{"compound": "ZrTiSiGe", "space_group": "P21/m", "system": "(100) surface, 9.7 Å film", "method": "DFT (PBEsol)", "mean density of states in a window of roughly ±0.2 eV centred on E_F [states/eV per atom]": 0.864}
{"compound": "beta-Ga₂O₃(100) surface", "space_group": "C2/m", "system": "film thickness 6.0 Å", "measured": "electron affinity 4 eV (single crystal, (100) face, photoemission spectroscopy)", "method": "DFT (LDA)", "EA [eV]": 5.2}